formula & symmetry & functional & result & measured \\
\hline
distorted inverse spinel lithium copper vanadate & - & B3LYP & calculated band gap 3.6 eV & optical gap = 2.15 eV (single crystal, along b, ellipsometry on cooling) \\
K3Cu3Th2S7 & Cmcm & AM05 & volume 23 Å³ per atom & K3Cu3Th2S7 (Pbcn): volume = 23.32 Å³/atom (273 K, diffraction) \\